DFT results

intermetallic Yb$_{5}$Ag$_{3}$ [Fmmm, No. 69], Ca on the Yb site (CaYb) (9-fold site), 1 in 20
functional: GGA-PBEsol
a: 10.87 Å
length of lattice vector b: 10.87 Å
unit cell dimension c: 14.21 Å
average distance from the dopant site to its 9 nearest neighbors: 3.341 Å
relative variation of the volume per atom: 0.448 %

SrCu2O3 [Pmmn], As substituting for O (6-fold site), 1 in 24
functional: GGA-PBEsol
a: 3.963 Å
length of lattice vector b: 11.44 Å
unit cell dimension c: 3.604 Å
average distance from the dopant site to its 2 nearest neighbors: 2.198 Å
relative variation of the volume per atom: 4.633 %

ordered In$_{0.375}$Al$_{0.625}$P [R3m, No. 160], Si on the P site (SiP) (site 1 of 8), 1 in 24
functional: r²SCAN
a: 3.977 Å
unit cell dimension c: 78.71 Å
average distance from the dopant site to its 4 nearest neighbors: 2.498 Å
relative variation of the volume per atom: 0.308 %

intermetallic RuIr$_{2}$Co [I$\bar{4}$m2, No. 119], Mn on the Ir site (MnIr) (site 1 of 2), 1 in 16
functional: GGA-PBEsol
remark: doubtful
a: 3.712 Å
unit cell dimension c: 7.468 Å
average distance from the dopant site to its 12 nearest neighbors: 2.603 Å
relative variation of the volume per atom: -0.534 %

NbSeI3 [C2/c], Sb substituting for Se, 1 in 8
functional: r2SCAN+D3(BJ)
a: 7.183 Å
length of lattice vector b: 14.12 Å
unit cell dimension c: 13.75 Å
average distance from the dopant site to its 3 nearest neighbors: 2.783 Å
relative variation of the volume per atom: 1.252 %

antiperovskite SnCa$_{3}$O [Pm$\bar{3}$m, No. 221], Cu on the Ca site (CuCa), 1 in 21
functional: r²SCAN
a: 4.814 Å
average distance from the dopant site to its 2 nearest neighbors: 2.610 Å
relative variation of the volume per atom: -0.232 %

WBa$_{2}$O$_{3}$F$_{4}$ [Cc, No. 9]
functional: HSE
a: 11.55 Å
length of lattice vector b: 9.481 Å
unit cell dimension c: 7.184 Å
experiment: a = 11.51, b = 9.38, c = 7.19 Å (powder diffraction, on the paper's own axes)

CdI2-type HfSe$_{2}$, Ru on the Hf site (RuHf), 25% Ru
functional: r2SCAN+rVV10
a: 3.651 Å
unit cell dimension c: 6.186 Å
average distance from the dopant site to its 6 nearest neighbors: 2.559 Å
relative variation of the volume per atom: -5.601 %

9R-RuBaO$_{3}$ [R$\bar{3}$m, No. 166], F on the O site (FO) (site 2 of 2), 1 in 18
functional: r²SCAN
a: 5.774 Å
unit cell dimension c: 21.48 Å
average distance from the dopant site to its 2 nearest neighbors: 2.186 Å
relative variation of the volume per atom: 0.218 %

cadmium phosphide (CdP$_{2}$) [Pna2$_{1}$, No. 33], Fe on the Cd site (FeCd), 1 in 8
functional: HSE
a: 9.880 Å
length of lattice vector b: 5.407 Å
unit cell dimension c: 5.180 Å
average distance from the dopant site to its 4 nearest neighbors: 2.472 Å
relative variation of the volume per atom: -1.733 %

Zr3AlS [Cmcm], Hf substituting for Zr (15-fold site), 1 in 18
functional: r²SCAN
a: 3.522 Å
length of lattice vector b: 12.12 Å
unit cell dimension c: 9.422 Å
average distance from the dopant site to its 2 nearest neighbors: 2.535 Å
relative variation of the volume per atom: -0.267 %

rhombohedral double perovskite TaBiBa$_{2}$O$_{6}$, Rb on the Ba site (RbBa), 1 in 6
functional: r²SCAN
a: 6.057 Å
unit cell dimension c: 14.77 Å
average distance from the dopant site to its 3 nearest neighbors: 2.914 Å
relative variation of the volume per atom: -1.079 %

CuPN2 [I-42d], As substituting for P, 1 in 10
functional: r²SCAN
a: 4.475 Å
unit cell dimension c: 7.757 Å
average distance from the dopant site to its 4 nearest neighbors: 1.789 Å
relative variation of the volume per atom: 1.488 %

lithium hafnium bromide (Li$_{2}$HfBr$_{6}$) [P$\bar{3}$1m, No. 162]
functional: HSE06+D3
a: 6.666 Å
unit cell dimension c: 6.447 Å
crystallographic density D$_{x}$: 4.497 g/cm^3
nearest-neighbor distance averaged over all atoms: 2.630 Å
avg. interlayer spacing: 6.447 Å

wurtzite GaP, Sn on the Ga site (SnGa), 1 in 18
functional: r²SCAN
a: 3.871 Å
unit cell dimension c: 6.337 Å
average distance from the dopant site to its 4 nearest neighbors: 2.528 Å
relative variation of the volume per atom: 1.604 %

TiAu4 [C2/m]
functional: r²SCAN
a: 9.220 Å
length of lattice vector b: 3.985 Å
unit cell dimension c: 6.521 Å